With GGA-PBEsol, we obtain for Pd2AuAgSn (P3m1, #156) a cell volume per atom of 18.4 Å³ per atom.
With PET-OMAD-S (machine-learned potential), we obtain for baddeleyite TiO2 a cell volume per atom of 9.5 Å³ per atom. Experimentally, it has a volume of 8.68 Å³/atom (diffraction).
With DFT-LDA, we obtain for In (I4/mmm) (+1.2% uniaxial strain along [100]) a cell volume per atom of 24.9 Å³ per atom. Experimentally, unstrained In (I4/mmm) has a volume of 26.14 Å³/atom (diffraction).
With GGA-PBE, we obtain for AlAg (P3m1) a cell volume per atom of 17.1 Å³ per atom. Experiment gives AlAg (R-3m) a volume of 17.18 Å³/atom (diffraction).
With MACE-MPA-0 (machine-learned potential), we obtain for GaBAs2 (P-4m2, #115) ((001) biaxial strain, ε = -1.2%) a cell volume per atom of 18.3 Å³ per atom.
With GGA-PBE, we obtain for WMo2Pt (P4/mmm, #123) a cell volume per atom of 15.6 Å³ per atom.
Calculations on graphite (C) (P6_3/mmc, #194) ((0001) biaxial strain, ε = -1.2%) with rev-vdW-DF2 yield a cell volume per atom of 8.5 Å³ per atom. As measured, unstrained C (P63/mmc) has a volume of 8.82 Å³/atom (diffraction).
Calculations on Li8SnO6 (R-3, #148) with PET-MAD-S 1.6 (machine-learned potential) yield a cell volume per atom of 8.7 Å³ per atom. Experiment gives Li8SnO6 (R-3) a volume of 8.77 Å³/atom (diffraction).
Calculations on Sr2Bi (I4/mmm, #139) with GGA-PBEsol yield a cell volume per atom of 38.0 Å³ per atom. Experimentally, it has a volume of 36.98 Å³/atom (diffraction).
Calculations on SrGaSiH (P3m1, #156) ((0001) biaxial strain, ε = -2%) with GGA-PBEsol yield a cell volume per atom of 17.6 Å³ per atom. As measured, unstrained SrGaSiH (P3m1) has a volume of 19.00 Å³/atom (diffraction).
With GGA-PBE, we obtain for rock-salt LiCl (Fm-3m, #225) ((001) biaxial strain, ε = +2.4%) a cell volume per atom of 17.5 Å³ per atom. When unstrained LiCl (Fm-3m) is measured, the volume is 17.00 Å³/atom (diffraction).
Calculations on fluoroperovskite CsCaF3 with RPBE yield a cell volume per atom of 20.0 Å³ per atom.
With SevenNet-l3i5+D3(BJ) (machine-learned potential), we obtain for GaSb (uniaxial strain ∥ [001]: +1%) a cell volume per atom of 27.6 Å³ per atom.
Calculations on ZrCoBi (F-43m) with AM05 yield a cell volume per atom of 19.2 Å³ per atom.
With PET-MAD-S 1.6 (machine-learned potential), we obtain for AlB2-type HfB2 (P6/mmm, #191) (at 10 GPa) a cell volume per atom of 9.3 Å³ per atom. When HfB2 (P6/mmm) at ambient pressure is measured, the volume is 9.90 Å³/atom (diffraction).
With PET-MAD-S 1.6 (machine-learned potential), we obtain for rock-salt MgSe (Fm-3m, #225) (uniaxial strain ∥ [110]: +1.5%) a cell volume per atom of 20.7 Å³ per atom.